Simulation summary

| Compound | Symmetry | System | Functional | Remark | Result | observed |
|---|---|---|---|---|---|---|
| rutile titanium dioxide | P4₂/mnm | (100) surface, film thickness 9.3 Å | PBE | - | ionization energy 7.68 eV | TiO2 (P42/mnm): ionisation energy 7.36 eV (single crystal, (001) face, photoelectron spectroscopy) |
| L12 Fe₃Ge | - | (111) surface, film thickness 6.2 Å | PBE | doubtful | density of states within about 0.2 eV of the Fermi level 0.614 states/eV per atom; spin polarisation near the Fermi level -31.63 % | - |
| calcite-type aluminum orthoborate | - | Pb-for-Al substitution, substituted fraction x = 1/8 | r²SCAN | doubtful: it includes the strain energy of another functional's geometry | substitution energy 7.83 eV | - |
| silicon carbide (SiC) | P6̄m2 | (112̄0) surface, film thickness 9.3 Å | PBEsol | doubtful: it includes the strain energy of another functional's geometry | surface energy 1.96 J/m² | SiC (phase not stated): mean surface energy 2.8 J/m² (ceramic) |
| ZnO | P42/mnm | (100) surface, 11.1 Å film | PBE | doubtful: it includes the strain energy of another functional's geometry | surface energy 0.63 J/m² | - |
| beta′-AgCd | - | (110) surface, film thickness 9.4 Å | PW91 | - | work function 4.17 eV | - |
| HfSiO4 | P-6m2 | - | PBEsol | - | lattice constant a 5.815 Å; lattice constant c 9.423 Å | - |
| gallium tantalate (GaTaO₄) | I4₁/amd | (110) surface, film thickness 4.5 Å | HSE06@PBE | - | electron affinity 5.03 eV | - |
| SnGeS₂ | Pmc2₁ | isolated sheet, 1L | LDA | - | cleavage energy 0.57 J/m² | - |
| W3Mo2 | C2/m | (001) surface, 5.0 Å film | PBEsol | - | surface energy 3.68 J/m² | - |
| C14 HfAl₂ | - | - | PBEsol | - | volume 17.0 Å³ per atom | - |
| CoFe | Pm3̄m | (110) surface, film thickness 3.9 Å | LDA | - | magnetic moment 2.13 μB per atom | - |
| PdPtTe₂ | P2₁/m | Ag-for-Pt substitution, doped with 25% silver | PBEsol | - | lattice constant a 6.844 Å; lattice constant b 4.004 Å; lattice constant c 6.941 Å; mean distance from the doped site to its 6 nearest neighbours 2.722 Å; change in volume per atom 0.615 % | - |
| InGa₃S₄ | P3m1 | neutral Ga vacancy defect (site 2 of 3), 32-site supercell | r²SCAN | - | net spin moment of the cell 0.957 μB; largest spin moment on one atom 0.090 μB | - |
| mercuric sulfate (HgSO₄) | Pmn2₁ | isolated sheet, 1L | PBE+D3(BJ) | - | mean distance to the nearest neighbour 1.601 Å; height between the outermost atoms 3.722 Å; lattice constant a 5.055 Å; lattice constant b 6.369 Å | - |
| TaNbN₂ | P6̄m2 | - | PBE | - | formation energy -1.17 eV per atom | - |